First-principles data

rutile TiO$_{2}$ [P4$_{2}$/mnm, tetragonal], $\mathrm{V_{O}}$ (q = 0)
functional: r²SCAN+U
net magnetic moment of the vacancy supercell relative to the pristine supercell: 2 μ_B

Sr$_{2}$Ta$_{2}$O$_{7}$ [Cmc2$_{1}$, orthorhombic]
functional: r²SCAN+rVV10
mean atomic volume: 13.8 Å³/atom
observed: volume = 13.84 Å³/atom (diffraction)